{"formula": "trigonal PbGe₃", "sg": "P3m1", "xc": "LDA", "B_0 [GPa]": 57}
{"formula": "tetragonal MnFeCo₆", "sg": "P4/mmm", "case": "(110) in-plane biaxial strain of -0.8%", "xc": "SevenNet-0 (machine-learned potential)", "atomic volume [Å^3/atom]": 10.8}
{"formula": "monoclinic ordered Ga₀.₅Al₀.₅As₀.₅P₀.₅", "sg": "Pm", "case": "-3% axial strain in the [010] direction", "xc": "HSE06@PBE", "theoretical band gap E_g [eV]": 1.58}
{"formula": "tetragonal CdTeMoO₆", "sg": "P-42₁m", "measured": "volume = 14.05 Å³/atom (diffraction)", "xc": "r²SCAN+rVV10", "atomic volume [Å^3/atom]": 13.8}
{"formula": "NaCl-type gadolinium nitride", "case": "(110) in-plane biaxial strain of -1%", "measured": "unstrained GdN (Fm-3m): volume = 15.62 Å³/atom (diffraction)", "xc": "PET-OMat-S (machine-learned potential)", "atomic volume [Å^3/atom]": 15.3}
{"formula": "monoclinic Tb₂Fe₁₇C₂", "sg": "C2/m", "xc": "PBE", "unit-cell parameter a [angstrom]": 9.624, "unit-cell parameter b [angstrom]": 8.584, "unit cell dimension c [angstrom]": 6.474, "β (conventional cell) [°]": 98.60}
{"formula": "Pt3Al3BC", "sg": "Amm2", "xc": "PBE", "enthalpy of formation [eV/atom]": 0.13}
{"formula": "rhombohedral ordered K₀.₅Li₀.₅NbO₃", "sg": "R3m", "case": "(0001) in-plane biaxial strain of +1.6%", "xc": "PBEsol", "remark": "doubtful", "hole effective mass (harmonic mean over directions) [m_0]": 2.111}
{"formula": "ordered In₀.₅Ga₀.₅Se", "case": "2D sheet, +2.25% in-plane biaxial strain", "xc": "PBEsol", "remark": "without LO-TO splitting", "ω_max(Γ) [cm⁻¹]": 263}
{"formula": "tetragonal magnesium ferrite", "sg": "I4₁/amd", "case": "(100) in-plane biaxial strain of +0.8%", "xc": "SevenNet-0 (machine-learned potential)", "remark": "doubtful", "elastic strain energy [meV/atom]": 1.121, "average in-plane stress (σ_xx + σ_yy)/2 (tensile > 0) [GPa]": 2.014}
{"formula": "tetragonal Fe₃CoPtNi", "sg": "P4mm", "xc": "PBEsol", "unit-cell parameter a [angstrom]": 2.971, "unit cell dimension c [angstrom]": 8.056, "ρ_calc [g/cm³]": 11.22, "average nearest-neighbor distance [angstrom]": 2.455}
{"formula": "In3AlO6", "sg": "R3", "case": "+1.6% biaxial strain in the (0001) plane, other dimensions held", "xc": "PBE", "average nearest-neighbor distance [angstrom]": 2.041, "shortest O–neighbor distance in the first coordination shell [angstrom]": 1.959, "longest O–neighbour distance in the first coordination sphere [angstrom]": 2.340}